First-principles data

Compound; Symmetry; Case; Method; Remark; Result; observed
DyMgIn; P-62m; -; r2SCAN+SOC; The undoped crystal's own electrons and holes change the coefficient by 10 μV/K or more up to 10²⁰ per cm³ at 300 K, up to 10²¹ at 600 K and up to 10²¹ at 900 K, and the second set's often at heavier doping and lower temperature too. Those values, of which some even have their sign reversed, hang on the overlap, and on giving electrons and holes the same relaxation time. r2SCAN can close a real gap. In the DFT code and without spin-orbit coupling, HSE06 gives these bands no gap; "Seebeck coefficient along a at zero doping and T = 300 K -6 uV/K; Seebeck coefficient along a at zero doping and T = 600 K -15 uV/K; Seebeck coefficient along a at zero doping and T = 900 K -20 uV/K; intrinsic Scc(300 K) -22 uV/K; intrinsic Scc(600 K) -36 uV/K; intrinsic Scc(900 K) -34 uV/K"; -
Hf2Pd2GaSb; I-42d; at 300 K; r2SCAN; -; "frequency below which phonons contribute 50% of κL in 100 nm grains 66 cm-1; frequency below which phonons contribute 90% of κL in 100 nm grains 134 cm-1"; -
CaPt3O6; Cmmm; -; r2SCAN; -; cohesive energy per atom with spin-orbit coupling (SOC) 4.71 eV per atom; -
C8H5N4NaO4; P-1; electrons; r2SCAN+SOC; The electrons are so heavy that they may hop rather than move in bands, which the calculation assumes; "thermopower at 600 K for a doping level of 1e+18 cm⁻³ -726 uV/K; thermopower at 600 K for a doping level of 1e+19 cm⁻³ -528 uV/K; thermopower at 600 K for a doping level of 1e+20 cm⁻³ -329 uV/K; thermopower at 600 K for a doping level of 1e+21 cm⁻³ -126 uV/K"; -
α-ZnP2O6; C2/c; at 300 K; r2SCAN; -; "percentage ratio of third-order to harmonic forces under classical thermal sampling 14; % of heat-carrying phonon scattering from 4ph processes 15; 100 × κC/(κP + κC) 9"; -
gaspéite (nickel carbonate); -; at a temperature of 300 K; r2SCAN+U; -; "percentage ratio of third-order to harmonic forces under classical thermal sampling 12; % of heat-carrying phonon scattering from 4ph processes 6; 100 × κC/(κP + κC) 2"; -
BaSiN2; Cmce; holes; r2SCAN+SOC; -; "thermopower at 900 K for a doping level of 1e+18 cm⁻³ 751 uV/K; thermopower at 900 K for a doping level of 1e+19 cm⁻³ 553 uV/K; thermopower at 900 K for a doping level of 1e+20 cm⁻³ 357 uV/K; thermopower at 900 K for a doping level of 1e+21 cm⁻³ 178 uV/K"; -
YH2Br; P-3m1; at a temperature of 600 K; r2SCAN+rVV10; -; "frequency below which phonons contribute 50% of κL in 100 nm grains 85 cm-1; frequency below which phonons contribute 90% of κL in 100 nm grains 201 cm-1"; -
wurtzite magnesium telluride; -; -; r2SCAN and r2SCAN+rVV10; -; "max. EO coefficient rij 0.65 pm/V; maximum electro-optic figure of merit n³r 7.36 pm/V; maximum electro-optic figure of merit n³r/ε (ε along the field) 0.98 pm/V"; -
Nd3MnAlS7; P6_3; -; r2SCAN; -; "r.m.s. amplitude of thermal vibration of Nd along the c-axis at T = 298 K 0.097 angstrom; rms displacement of Nd perpendicular to c at 298 K 0.088 angstrom; r.m.s. amplitude of thermal vibration of Mn along the c-axis at T = 298 K 0.097 angstrom; rms displacement of Mn perpendicular to c at 298 K 0.102 angstrom; r.m.s. amplitude of thermal vibration of Al along the c-axis at T = 298 K 0.079 angstrom; rms displacement of Al perpendicular to c at 298 K 0.094 angstrom"; -
BaAs2O6; C2/c; electron carriers; HSE06+SOC; -; "thermopower at room temperature for a doping level of 1e+18 cm⁻³ -404 uV/K; thermopower at room temperature for a doping level of 1e+19 cm⁻³ -213 uV/K; thermopower at room temperature for a doping level of 1e+20 cm⁻³ -69 uV/K"; -
CaAg2Te2; P-3m1; -; HSE06+SOC; -; "Seebeck coefficient along a at zero doping and T = 900 K -431 uV/K; intrinsic Scc(900 K) -538 uV/K"; -
antimony trisulfide (Sb2S3); P2_1/c; at a temperature of 300 K; r2SCAN+rVV10; -; "phonon thermal conductivity along the a axis 1.9 W/(m K); κL,b 0.76 W/(m K); lattice thermal conductivity along the c axis 2.8 W/(m K)"; Sb2S3 (Pnma): thermal conductivity = 1.3 W/(m K) (300 K)
LaMgFeSnO6; Pc; -; r2SCAN+U; without LO-TO splitting; top zone-centre optical mode 700 cm-1; -
olivine-type Mn2SiS4; Pnma; -; r2SCAN; without LO-TO splitting; top zone-centre optical mode 546 cm-1; -
Ag2AuAlF6; C2/m; free holes; r2SCAN+SOC; -; "maximum S²σ/τ at room temperature 20 ×10¹⁰ W/(m K² s); maximum S²σ/τ at 600 K 26 ×10¹⁰ W/(m K² s); maximum S²σ/τ at 900 K 25 ×10¹⁰ W/(m K² s)"; -